First-principles data

Task: estimate the PBE0@PBE result for a sheet of Bi2Sb2Se3S3 (Cm) (1 layer).
Answer: calculated bandgap 1.85 eV

Q: What does HSEsol give for the (111) surface of vacancy-ordered double perovskite Rb2TiCl6 (Fm-3m) (17.7 Å film)?
A: The calculated bandgap is 3.50 eV.

Task: estimate the PBE0 result for Li2NbBiO6 (lithium niobium bismuth oxide) (R3, no. 146).
Answer: calculated bandgap 3.46 eV

Task: estimate the LDA result for the (001) surface plane of LiCoAs (lithium cobalt arsenide) (P4/nmm, no. 129) (t_film = 18.2 Å).
Answer: calculated bandgap 0.00 eV

Task: estimate the r²SCAN result for the (11-20) surface plane of In2GaTe2Se (P3m1, no. 156) (t_film = 4.2 Å).
Answer: calculated bandgap 0.00 eV

Q: What does HSE06@PBE give for the (010) surface of GeSiO4 (Pc) (21.4 Å film)?
A: The calculated bandgap is 4.71 eV.

Task: estimate the PBE result for the (010) surface plane of GeSi2 (Imm2, no. 44) (H-terminated 17.7 Å slab).
Answer: calculated bandgap 0.79 eV

Task: estimate the PBEsol+D3(BJ) result for InGa3O6 (Cm).
Answer: calculated bandgap 1.84 eV
Measurements on (In0.25Ga0.75)2O3 (alloy) find a band gap of 4.55 eV (film).

Q: What does PBE0@PBE give for B3 aluminum phosphide?
A: The calculated bandgap is 2.91 eV.
In experiments on it, the band gap is 2.45 eV (300 K).

Q: What does PBE+D3(BJ) give for a sheet of MoSeTe (P-3m1) (1 layer)?
A: The calculated bandgap is 1.36 eV.

Q: What does HSE06@PBE give for a (11-20) film of CdS (about 8 Å thick)?
A: The calculated bandgap is 2.69 eV.

Q: What does r²SCAN give for AlIn2GaP3As (P1, no. 1)?
A: The calculated bandgap is 1.33 eV.

Q: What does r²SCAN give for the (11-20) surface plane of scandium aluminate (R3c, no. 161) (t_film = 5.1 Å)?
A: The calculated bandgap is 4.11 eV.

Task: estimate the rSCAN result for a (001) film of Cu (about 11 Å thick, with Au for the outermost Cu).
Answer: calculated bandgap 0.00 eV

Q: What does rev-vdW-DF2 give for TiPtSSe3 (C2/m, no. 12)?
A: The calculated bandgap is 0.00 eV.

Q: What does PBE give for the (010) surface plane of intermetallic TiW (Cmmm, no. 65) (t_film = 9.1 Å)?
A: The calculated bandgap is 0.00 eV.

Q: What does PBEsol give for the (110) surface plane of zinc telluride (F-43m, no. 216) (t_film = 13.1 Å)?
A: The calculated bandgap is 1.48 eV.
Experiment gives bulk ZnTe (F-43m) a band gap of 2.26 eV (298 K).

Q: What does revTPSS give for the (10-10) surface of wurtzite AlN (P63mc) (10.8 Å film)?
A: The calculated bandgap is 2.80 eV.
Experiment gives bulk AlN (adamantine, P63mc) a band gap of 6.2 eV (300 K).

Task: estimate the LDA result for a (110) slab of intermetallic CoTi (t ≈ 8 Å, outermost Ti atoms replaced with Mn).
Answer: calculated bandgap 0.00 eV

Q: What does HSE06@PBE give for KRbSn2O3 (R-3m)?
A: The calculated bandgap is 1.94 eV.

Q: What does HSE06 give for the (11-20) surface plane of Al3BiAsSb (P3m1, no. 156) (t_film = 6.4 Å)?
A: The calculated bandgap is 0.64 eV.

Task: estimate the HSE06 result for a 2D slab of Bi2Te2Se (R-3m, no. 166) (layer count 2).
Answer: calculated bandgap 0.80 eV
As measured, Bi2Te2Se (R-3m) has a band gap of 0.3 eV (n-type).

Q: What does r²SCAN give for the (11-20) surface plane of In2AlAs2Sb (P3m1, no. 156) (t_film = 6.5 Å)?
A: The calculated bandgap is 0.64 eV.

Q: What does optB86b-vdW give for cadmium indium selenide (I-42m, no. 121)?
A: The calculated bandgap is 0.68 eV.
In the lab, CdIn2Se4 (P-42m) shows a band gap of 1.55 eV (photocurrent spectral response in a photoelectrochemical cell).

Q: What does optB88-vdW give for the (110) surface plane of herzenbergite (tin monosulfide) (t_film = 7.6 Å)?
A: The calculated bandgap is 1.17 eV.
In experiments on bulk SnS (Pnma), the band gap is 1.01 eV (powder, diffuse reflectance spectroscopy).

Q: What does AM05 give for Ir3Te2Se4 (Cm, no. 8)?
A: The calculated bandgap is 0.00 eV.

Q: What does LDA give for a 2D slab of In3TeSeS (Cm, no. 8) (layer count 2)?
A: The calculated bandgap is 0.83 eV.

Task: estimate the HSE06@PBE result for the (110) surface plane of Cs2SnBr2I4 (Imm2, no. 44) (t_film = 6.6 Å).
Answer: calculated bandgap 1.59 eV
As measured, Cs2SnBr2I4 (alloy, Fm-3m) has an optical gap of 1.4 eV (film, UV-vis-NIR absorption edge).

Task: estimate the r²SCAN result for the (110) surface plane of tetragonal molybdenum monoboride (t_film = 6.6 Å).
Answer: calculated bandgap 0.00 eV
Experimentally, bulk MoB (α, I41/amd) has a band gap of 0 eV (metallic, no gap).

Q: What does PBE give for the (010) surface plane of GeSi2N4 (P21/m, no. 11) (t_film = 7.4 Å)?
A: The calculated bandgap is 1.01 eV.

Q: What does HSE06@PBE give for PbCdSSe (R3m, no. 160)?
A: The calculated bandgap is 1.08 eV.

Task: estimate the PBE0@PBE result for a 2D slab of WSSe (R3m, no. 160) (layer count 2).
Answer: calculated bandgap 2.22 eV
As measured, WSSe (R3m) has an optical gap of 1.77 eV (film, 1 layer, 295 K, micro-photoluminescence peak).